First-principles data

With PBE+D3(BJ), we obtain for Sr3AsBi (Pm-3m) a volume of 39.7 Å³/atom.
With GGA-PBE, we obtain for LaYO3 (P3m1) (+1.5% biaxial strain in the (10-10) plane) an electron effective mass of 1.04 m_e.
Calculations on TaHf (No. 123) with PET-OMat-S (machine-learned potential) (remark: doubtful: it relaxed to a cell whose proportions differ from the given one's by over 8%) yield a volume of 20.5 Å³/atom.
Calculations on β-sodium tetrahydridoborate (No. 137) (relaxed from P-421c) with CHGNet 0.3.0+D3(BJ) (machine-learned potential) yield a volume of 8.5 Å³/atom.
With LAK, we obtain for a sheet of Ga4Se3S (remark: doubtful) an ionization potential of 6.25 eV.
Calculations on ordered Ge$_{0.5}$Si$_{0.5}$O$_2$ (No. 82) (biaxially strained by +2.25% in the (001) plane) with rigid-ion Morse (force field) (remark: doubtful) yield an energy relative to the unstrained cell of 6.138 meV/atom and a mean in-plane stress, positive in tension of 2.287 GPa.
Calculations on a 2D form of PtSe$_2$ (platinum(IV) selenide) with PET-OMAD-S (machine-learned potential) yield a mean in-plane Young's modulus of the sheet of 49.74 N/m.
With GGA-PBE, we obtain for LaLiGeP$_2$ (No. 47) a formation energy of -0.75 eV/atom.
With Stillinger-Weber (force field), we obtain for HgCd$_5$S$_6$ (No. 8) (biaxially strained by +1.5% in the (001) plane) a volume of 25.4 Å³/atom.
Calculations on B2 WMo (Pm-3m) with GGA-PBE yield a density of 14.54 g/cm³, a mean distance to the nearest neighbour of 2.748 Å, a lattice constant a of 3.173 Å and a shortest distance from W to another atom of 2.748 Å.
With r²SCAN, we obtain for Sc4InN5 (C2/m) a hole mass (harmonic mean over directions) of 0.541 m_e.
Calculations on Ga$_4$Mn (No. 229) (biaxially strained by +2.4% in the (001) plane) with GGA-PBE yield a density of states within about 0.4 eV of the Fermi level of 0.353 states/eV per atom and a largest spin moment on one atom of 1.232 μB. Experiment gives unstrained Ga4Mn (cubic PtHg4 type, Im-3m) an ordered moment of 0.8 μB (for Mn, 1.5 K, neutron powder diffraction).
Calculations on Al$_9$Nb$_2$TaTi$_4$ (No. 47) with DFT-LDA yield a formation energy of -0.36 eV/atom.
With r²SCAN, we obtain for CdSnAs$_2$ (cadmium tin diarsenide) (No. 39) a volume of 28.6 Å³/atom.
With PET-OMAD-S (machine-learned potential), we obtain for ZrWO5 (Pmn21) (+2.4% biaxial strain in the (010) plane) an energy relative to the unstrained cell of 16.16 meV/atom and a mean in-plane stress, positive in tension of 6.958 GPa.
Calculations on TaNbP2 (P-6) with PET-OMat-S (machine-learned potential) yield a bulk modulus of 141 GPa.